When ordered In0.5Al0.5P (space group P-4m2) is calculated with PBEsol+SOC (remark: doubtful: the result may have an error that comes from the set-up or the analysis), the hole effective mass mh* harmonically averaged over directions is 0.268 m_e.
We ran r²SCAN on Th2N2BrCl (space group P4mm) (superlattice with 1/1 periodicity) (remark: doubtful) and found that its hole effective mass mh* harmonically averaged over directions is 1.069 m_e.
We ran GGA-PBE on lanthanum yttrium oxide (LaYO3) (space group P3m1) (superlattice with 1/1 periodicity) (remark: doubtful) and found that its hole effective mass mh* harmonically averaged over directions is 1.124 m_e.
We ran GGA-PBE on CdPbHg2Se4 (space group P3m1) (1 + 1 superlattice) and found that its hole effective mass mh* harmonically averaged over directions is 0.233 m_e.
When WSeS (space group P-6m2) (superlattice with 4/4 periodicity) is calculated with LDA, the hole effective mass mh* harmonically averaged over directions is 0.823 m_e.
When La2ScAlO6 (space group P4/mmm) (2 + 2 superlattice) is calculated with r²SCAN, the hole effective mass mh* harmonically averaged over directions is 0.791 m_e.
We ran r²SCAN on barium strontium titanium oxide (BaSrTi2O6) (space group P4/mmm) (superlattice with 1/1 periodicity) (remark: doubtful) and found that its hole effective mass mh* harmonically averaged over directions is 1.180 m_e.
We ran LDA on Zn2GeSe2S2 (space group Fmm2) (superlattice with 1/1 periodicity) and found that its hole effective mass mh* harmonically averaged over directions is 0.338 m_e.
We ran GGA-PBEsol on MgCdHgTe3 (space group Imm2) and found that its hole effective mass mh* harmonically averaged over directions is 0.164 m_e.
We ran LDA on Sn2Ge2Se2TeS (space group Pm) (superlattice with 1/1 periodicity) and found that its hole effective mass mh* harmonically averaged over directions is 0.511 m_e.
When BaSrZnMoO6 (space group F-43m) (superlattice with 1/1 periodicity) is calculated with GGA-PBEsol (remark: doubtful), the hole effective mass mh* harmonically averaged over directions is 0.691 m_e.
When GaPO4 (space group I-4) is calculated with GGA-PBEsol (remark: doubtful), the hole effective mass mh* harmonically averaged over directions is 4.553 m_e.
When tungsten sulfide (WS2) (space group P63/mmc) is calculated with r²SCAN, the hole effective mass mh* harmonically averaged over directions is 0.602 m_e. Measurements on WS2 (single-layer 2H, P63/mmc) find a hole mass of 0.45 m_e (monolayer, doped, 85 K, ARPES).
When ordered Ga0.5Al0.5P (space group P-4m2) is calculated with GLLB-SC, the hole effective mass mh* harmonically averaged over directions is 0.319 m_e.
We ran r²SCAN on cesium silver oxide (CsAgO) (space group Cmcm) and found that its hole effective mass mh* harmonically averaged over directions is 0.723 m_e.
We ran r²SCAN on 4H-ZnSe (space group P63mc) and found that its hole effective mass mh* harmonically averaged over directions is 0.296 m_e. Experimentally, ZnSe (zincblende, F-43m) has a hole mass of 0.6 m_e (300 K).
When Sn2SiGeC4 (space group P3m1) (superlattice with 3/3 periodicity) is calculated with GGA-PBEsol, the hole effective mass mh* harmonically averaged over directions is 0.427 m_e.
We ran PBE+D3(BJ) on SnSi2GeO8 (space group P-4m2) (superlattice with 1/1 periodicity) (remark: doubtful) and found that its hole effective mass mh* harmonically averaged over directions is 2.602 m_e.
We ran GGA-PBEsol on Ba2F2IBr (space group P21/m) (superlattice with 2/2 periodicity) (remark: doubtful) and found that its hole effective mass mh* harmonically averaged over directions is 1.258 m_e.
We ran GGA-PBEsol on Pb4TeSSe2 (space group P21/m) (superlattice with 2/2 periodicity) (remark: doubtful: the gap is so narrow that the bands may be inverted) and found that its hole effective mass mh* harmonically averaged over directions is 0.102 m_e.
When Na2Sb2S3Te (space group Cm) is calculated with LDA, the hole effective mass mh* harmonically averaged over directions is 0.518 m_e.
When Al3PSb2 (space group Imm2) is calculated with r²SCAN (remark: doubtful), the hole effective mass mh* harmonically averaged over directions is 0.241 m_e.
When zinc cadmium mercury sulfide (ZnCdHg2S4) (space group Pm) (superlattice with 3/3 periodicity) is calculated with PW91, the hole effective mass mh* harmonically averaged over directions is 0.183 m_e.
We ran GGA-PBE on strontium magnesium zinc nitride (SrMgZnN2) (space group P2/c) (superlattice with 2/2 periodicity) and found that its hole effective mass mh* harmonically averaged over directions is 0.370 m_e.